Calculated properties

According to r2SCAN, BaSrTiSeS3 (P21) (remark: doubtful: the cell and its end members may not have kept one structure) has an alloy formation enthalpy from the P21/m parent compounds BaSrTiS4 and BaSrTiSe4 of 8.772 meV atom⁻¹. At the r2SCAN level, L21 MnPd2In (biaxially strained by -0.75% in the (001) plane) shows a V/N of 16.2 Å³ per atom. At the TPSS level, NbRuCuAl (F-43m) shows a V/N of 14.4 Å³ per atom. According to HISS, CaC2-type yttrium dicarbide (biaxially strained by -2% in the (001) plane) has a D(E) averaged from about 0.2 eV below to about 0.2 eV above E_F of 0.210 states/eV per atom, a mean Fermi velocity ⟨v_F⟩ of 11.03 10⁵ m/s, a strain energy E_s of 9.912 meV atom⁻¹ and an average in-plane stress (σ_xx + σ_yy)/2 (tensile > 0) of -6.066 GPa. According to GFN1-xTB (tight binding), Be5Se2Te3 (I-4m2) (at 12 GPa) has a V/N of 17.7 Å³ per atom. At the vdW-DF-cx level, BaSrHf3O8 (Cm) shows an electron band mass of 0.74 m₀. According to N12, Zr2NiGe (P21/m) has a V/N of 17.4 Å³ per atom. At the LDA level, indium antimonide (I4/m) shows a D(E) averaged from about 0.2 eV below to about 0.2 eV above E_F of 0.494 states/eV per atom. According to r2SCAN, PbHg2ZnS4 (Pmm2) has an electron band mass of 0.26 m₀. At the GAM level, KGaSi (P-6m2) shows a stiffness matrix element C33 of 46.18 GPa, a stiffness matrix element C44 of 10.78 GPa, a VRH Poisson's ratio of 0.209, an aggregate compressional wave velocity V_P of 4.915 km s⁻¹, a polycrystalline transverse sound velocity of 2.980 km s⁻¹ and a Debye temperature from elastic wave velocities of 322.0 K. When unstrained GeO2 (rutile-type, P42/mnm) is measured, the highest zone-centre phonon is 873 cm⁻¹ (300 K, micro-Raman spectroscopy). At the PBEsol level, α-cristobalite germanium dioxide (+3% equibiaxial strain in (110), other strain components zero) (remark: without LO-TO splitting) shows an ω_max(Γ) of 918 1/cm. According to MACE-MPA-0 (machine-learned potential), FePdCu2 (P4mm) (uniaxial [100] strain of +2%, laterally clamped) has a lowest zone-center optical phonon frequency (negative if imaginary) of 103.1 1/cm. At the r2SCAN level, Sc3InN4 (I4/mmm) (pressurized to 3 GPa) shows a lattice parameter a of 4.526 Å, a c-axis lattice parameter of 9.080 Å, a theoretical density of 5.459 g/cc, a mean distance to the closest neighbouring atom of 2.237 Å, a min. N–1NN distance of 2.193 Å and a longest N–neighbour distance in the first coordination sphere of 2.347 Å. According to PBEsol, CsLiCdO2 (C2/m) (remark: without LO-TO splitting) has an ω_max(Γ) of 489 1/cm. At the HLE16 level, LiZrPtGa (F-43m) shows an electron band mass of 1.17 m₀. At the PBEsol level, Rb2NaCaF6 (Fm-3m) shows a V/N of 17.4 Å³ per atom. According to HSE06, RbLiI2 (Cmcm) (remark: without LO-TO splitting) has an ω_max(Γ) of 304 1/cm. At the r2SCAN level, Cs4Au2PSb (Amm2) shows a V/N of 38.9 Å³ per atom. According to SevenNet-0+D3(BJ) (machine-learned potential), CS14 (R-3m) (pressurized to 4.5 GPa) (remark: without LO-TO splitting) has an ω_max(Γ) of 1353 1/cm. According to rVV10, CdI2-type vanadium diiodide (P-3m1) (ε_[1-100] = -3%, uniaxial) has a maximum atom-resolved spin moment of 2.760 Bohr magnetons, a strain energy E_s of 4.724 meV atom⁻¹ and a longitudinal stress in uniaxial tension (+) or compression (−) of -1.550 GPa. According to LDA, Cr3B4 (Immm) has a D(E) averaged from about 0.2 eV below to about 0.2 eV above E_F of 0.665 states/eV per atom. According to rVV10, 3R-niobium disulfide (biaxially strained by +0.5% in the (0001) plane) has a V/N of 20.2 Å³ per atom. According to MACE-MPA-0 (machine-learned potential), Ni2CuAl3 (P-3m1) has a V/N of 12.3 Å³ per atom. At the HSE06 level, GeSi6C (R3m) (pressurized to 10 GPa) shows a computed band-gap energy of 0.00 eV. According to LDA, VTaC (R3m) has an enthalpy of formation of -0.45 eV per atom. At the r2SCAN level, SrCaSn2TeS3 (Pm) (remark: doubtful) shows a static dielectric constant κ of 22.6. According to HSE06, MgAs2O6 (C2/m) has a computed band-gap energy of 4.62 eV. At the PET-OMat-S (machine-learned potential) level, Zr2Au4ZnAl (P-3m1) shows a bulk modulus B of 129 GPa. According to HSE06, BaHfBi2 (R-3m) has a Debye temperature from elastic wave velocities of 175.8 K. At the r2SCAN+SOC level, Zn4SeTe3 (Cmmm) shows a D(E) averaged from about 0.2 eV below to about 0.2 eV above E_F of 0.367 states/eV per atom. At the vdW-DF3-opt2 level, NbCu (P4/mmm) shows a computed band-gap energy of 0.00 eV. According to PET-MAD-S 1.6 (machine-learned potential), In4GaN5 (R3m) has a V/N of 14.7 Å³ per atom.